[HSE] Ni3V2O8 in Cmce: lattice parameter a = 5.928 Å, b = 11.383 Å, lattice constant c = 8.232 Å [measured: a = 5.936, b = 11.42, c = 8.24 Å (on the paper's own axes)]
[vdW-DF3-opt2] carobbiite (FK): lattice parameter a = 5.311 Å [measured: a = 5.34 Å (rock-salt, powder X-ray diffraction)]
[BEEF-vdW] stannite CdCu₂Se₄Sn: lattice parameter a = 5.974 Å, lattice constant c = 11.711 Å [measured: a = 5.829, c = 11.404 Å (stannite, ceramic, 300 K, powder XRD)]
[B3LYP] mullite-type Bi₂Fe₄O₉: lattice parameter a = 8.149 Å, b = 8.566 Å, lattice constant c = 6.081 Å [measured: a = 7.905, b = 8.428, c = 6.005 Å (diffraction, on the paper's own axes)]
[vdW-DF3-opt2] γ-Ni₂O₄Si: lattice parameter a = 8.066 Å [measured: a = 8.043 Å (γ (spinel), 296 K, X-ray diffraction)]
[r²SCAN] B₁₁Li₆O₂₂Rb₅ in C2: lattice parameter a = 11.648 Å, b = 7.112 Å, lattice constant c = 13.785 Å, β angle = 107.10 degrees
[vdW-DF-cx] LaSbS2Br2 in P21/c: lattice parameter a = 8.746 Å, b = 9.143 Å, lattice constant c = 16.926 Å, β angle = 104.57 degrees
[r2SCANh] buetschliite (C₂CaK₂O₆): lattice parameter a = 5.369 Å, lattice constant c = 18.021 Å [measured: a = 5.387, c = 18.16 Å (diffraction)]
[PBE+D3] cubic Laves phase HfV₂: lattice parameter a = 7.218 Å [measured: a = 7.382 Å (polycrystal, 295 K, powder X-ray diffraction)]
[DFT-LDA] α-Si₂W: lattice parameter a = 3.186 Å, lattice constant c = 7.771 Å [measured: a = 3.21, c = 7.829 Å (tetragonal)]
[HSE] orthorhombic CaO₃Sn: lattice parameter a = 5.674 Å, b = 7.890 Å, lattice constant c = 5.510 Å [measured: a = 3.93 Å (E2_1 (perovskite type), on the paper's own axes)]
[revPBE+D3] CuAl2-type FeGe₂: lattice parameter a = 5.811 Å, lattice constant c = 4.860 Å [measured: a = 5.9, c = 4.94 Å (tetragonal)]
[vdW-DF-cx] AgBiBr₆Cs₂ double perovskite: lattice parameter a = 11.234 Å [measured: a = 11.271 Å (double perovskite)]
[r2SCAN+rVV10] Er-Au compound ErAu₂ in I4/mmm: lattice parameter a = 3.660 Å, lattice constant c = 8.900 Å [measured: a = 3.662, c = 8.92 Å (diffraction)]
[r2SCAN+D3] Pb3(B3O7)(NO3) in Pnma: lattice parameter a = 10.305 Å, b = 7.935 Å, lattice constant c = 11.094 Å [measured: a = 10.348, b = 7.891, c = 11.212 Å (293 K, diffraction, on the paper's own axes)]
[PBE0] B2 AlNi in Pm-3m: lattice parameter a = 2.866 Å [measured: a = 2.887 Å (B2)]
[r2SCAN+rVV10] AsCV₂ MAX phase: lattice parameter a = 3.103 Å, lattice constant c = 11.221 Å [measured: a = 3.11, c = 11.3 Å (MAX phase)]
[rev-vdW-DF2] Sc-Pb compound Sc₅Pb₃ in P6₃/mcm: lattice parameter a = 8.494 Å, lattice constant c = 6.135 Å [measured: a = 8.467, c = 6.158 Å (diffraction)]
[BLYP] K₂CuNbS₄ (potassium copper niobium sulfide) in Fddd: lattice parameter a = 5.680 Å, b = 13.809 Å, lattice constant c = 24.141 Å [measured: a = 5.585, b = 13.132, c = 23.126 Å (diffraction, on the paper's own axes)]
[rVV10] daubréelite (Cr₂FeS₄): lattice parameter a = 9.948 Å [measured: a = 9.966 Å (daubreeite, spinel type, 298 K, X-ray diffraction)]
[rVV10] NaP₂S₆Sm in P2₁/c: lattice parameter a = 11.641 Å, b = 7.342 Å, lattice constant c = 11.137 Å, β angle = 111.10 degrees
[optB86b-vdW] ulexite (NaCaB₅O₆(OH)₆·5H₂O): lattice parameter a = 6.594 Å, b = 8.704 Å, lattice constant c = 12.764 Å, angle between the b and c axes = 105.29 degrees, β angle = 90.49 degrees, γ = 108.26 degrees
[HSEsol] double perovskite Ba₂CoO₆W: lattice parameter a = 8.024 Å [measured: a = 8.108 Å (diffraction)]
[HSEsol] KPb₂Cl₅ (potassium lead chloride) in P2₁/c (remark: it relaxed far from the starting structure): lattice parameter a = 8.771 Å, b = 7.875 Å, lattice constant c = 12.449 Å, β angle = 89.98 degrees
[PBE+D3] cubic Br₆Cs₂Sn: lattice parameter a = 10.901 Å [measured: a = 10.79 Å (J1_1 (K2PtCl6 type), diffraction)]
[BLYP] pyrite-type OsS2 in Pa-3: lattice parameter a = 5.778 Å [measured: a = 5.61 Å (pyrite)]
[r²SCAN] half-Heusler NiSnTi: lattice parameter a = 5.906 Å [measured: a = 5.935 Å (X-ray powder diffraction)]
[vdW-DF2] chalcopyrite ZnSiP2 in I-42d: lattice parameter a = 5.534 Å, lattice constant c = 10.727 Å [measured: a = 5.4, c = 10.44 Å]
[HSE06+D3] EuF2 in Fm-3m: lattice parameter a = 5.801 Å [measured: a = 5.836 Å (fluorite)]
[AM05] half-Heusler HfCoSb in F-43m: lattice parameter a = 5.984 Å [measured: a = 6.04 Å]
[revTPSS] Ba₂O₁₈Te₃V₄ in C2/c: lattice parameter a = 19.931 Å, b = 5.680 Å, lattice constant c = 14.902 Å, β angle = 99.13 degrees
[rev-vdW-DF2] alpha-Pt₂Si: lattice parameter a = 3.956 Å, lattice constant c = 5.992 Å [measured: a = 3.93, c = 5.92 Å (ZrH2 type)]